Simulation summary

formula; space group; theory; V/N [Å^3/atom]; observed
cubic Cu₂NiSn; F-43m; HSE06; 13.7; Cu2NiSn (Fm-3m): volume 13.26 Å³/atom (diffraction)
monoclinic BeGa₂O₄; Cc; r²SCAN; 11.2; -
CsHf4Ta2Te2Se2; P-4m2; r²SCAN+rVV10; 27.0; -
hexagonal Zr₃Au₂N₂; P6₃/mmc; r²SCAN; 15.6; -
CoGeTe; Pc; r²SCAN; 18.1; -
rhombohedral Ti₆Fe₅In₂; R-3m; r²SCAN; 15.3; -
Zn11Fe4PtI32; P1; r²SCAN+rVV10; 37.4; -
trigonal Hf₁₆Ta₄TlC₁₆Sb₈; P-3m1; r²SCAN+rVV10; 17.1; -